Computed values

According to DFT-LDA, molybdenum monoarsenide in P63/mmc has a density of states within about 0.2 eV of the Fermi level of 0.541 states/eV per atom and a mean Fermi velocity of 5.008 10⁵ m/s.
According to GGA-PBEsol, ScFeO3 in R3m has a density of states within about 0.2 eV of the Fermi level of 0.530 states/eV per atom, a spin polarisation near the Fermi level of -64.52 % and a largest spin moment on one atom of 2.259 μB. In the lab, ScFeO3 (R3c) shows an ordered moment of 3.71 μB (for Fe, 5 K, neutron powder diffraction).
According to r2SCAN+D3(BJ), BaGeAs2 in P3m1 (remark: doubtful) has a density of states within about 0.2 eV of the Fermi level of 0.419 states/eV per atom.
According to r2SCAN+D3(BJ), ordered ZrSe1.5Te0.5 in P3m1 (in the W2Se3Te lattice) has a density of states within about 0.2 eV of the Fermi level of 0.603 states/eV per atom.
At the vdW-DF-C09 level, SrFeCO2 in P4/mmm shows a density of states within about 0.2 eV of the Fermi level of 0.369 states/eV per atom, a spin polarisation near the Fermi level of -4.33 % and a largest spin moment on one atom of 1.898 μB.
According to r2SCAN+rVV10, Cu2SiP2 in Pmmm has a density of states within about 0.2 eV of the Fermi level of 0.368 states/eV per atom.
According to GGA-PBE, chromium nitride in P-6m2 has a density of states within about 0.2 eV of the Fermi level of 0.712 states/eV per atom and a mean Fermi velocity of 3.284 10⁵ m/s.
At the WC level, Pd2Au3In2Sn3 in P2/m shows a density of states within about 0.2 eV of the Fermi level of 0.402 states/eV per atom.
According to DFT-LDA, InAlSe2Te in Cm has a density of states within about 0.2 eV of the Fermi level of 0.155 states/eV per atom.
At the r²SCAN level, a 2D sheet of TiTaS2Te2 (biaxial strain ε∥ = +2%) shows a density of states within about 0.2 eV of the Fermi level of 0.551 states/eV per atom.
According to MS2, ZrNb2RuSi4 in Pm has a density of states within about 0.2 eV of the Fermi level of 0.565 states/eV per atom.
At the PBE+D3(BJ) level, copper zinc silicon selenide in P-3m1 (remark: doubtful) shows a density of states within about 0.2 eV of the Fermi level of 0.446 states/eV per atom.
According to GGA-PBEsol, Fe4Co3Ni in Cmmm (-1.5% uniaxial strain along [010]) has a density of states within about 0.2 eV of the Fermi level of 0.975 states/eV per atom, a spin polarisation near the Fermi level of -69.17 % and a largest spin moment on one atom of 2.809 μB.
At the WC level, Co2NiSi6 in I4/mmm (-2% uniaxial deformation along [110]) shows a density of states within about 0.2 eV of the Fermi level of 0.257 states/eV per atom.
At the WC level, Fe2CoPt in Cmcm (+4.5% shear strain between [010] and [100]) shows a density of states within about 0.2 eV of the Fermi level of 0.817 states/eV per atom, a spin polarisation near the Fermi level of -47.55 % and a largest spin moment on one atom of 2.682 μB.
At the GGA-PBE level, NiSnAs2 in R3m (-2% uniaxial deformation along [11-20]) shows a density of states within about 0.2 eV of the Fermi level of 0.617 states/eV per atom, a mean Fermi velocity of 5.182 10⁵ m/s, an energy relative to the unstrained cell of 1.303 meV/atom and a uniaxial stress, positive in tension of -0.931 GPa.
According to GGA-PBE, WNb2CN2 in C2 has a density of states within about 0.2 eV of the Fermi level of 0.119 states/eV per atom.
According to PBE+rVV10L, AgCuSn in I4mm (pressure: 16 GPa) has a density of states within about 0.2 eV of the Fermi level of 0.246 states/eV per atom and a mean Fermi velocity of 10.90 10⁵ m/s.
At the DFT-LDA level, GeSi2C2Sn in P3m1 shows a density of states within about 0.2 eV of the Fermi level of 0.309 states/eV per atom.
According to optB86b-vdW, SnReS3Se in P3m1 (-1.2% uniaxial deformation along [0001]) has a density of states within about 0.2 eV of the Fermi level of 0.486 states/eV per atom.
According to r²SCAN, NbW3 in Pm-3m (on the lattice of NbZn3) has a density of states within about 0.2 eV of the Fermi level of 1.192 states/eV per atom and a mean Fermi velocity of 4.146 10⁵ m/s.
At the DFT-LDA level, MgSn2Cd2S5 in Imm2 shows a density of states within about 0.2 eV of the Fermi level of 0.136 states/eV per atom.
At the GGA-PBE level, Al2InAs in P63/mmc (pressure: 2 GPa) shows a density of states within about 0.2 eV of the Fermi level of 0.428 states/eV per atom.
At the GGA-PBEsol level, Ti4CN3 in Cmmm shows a density of states within about 0.2 eV of the Fermi level of 0.356 states/eV per atom.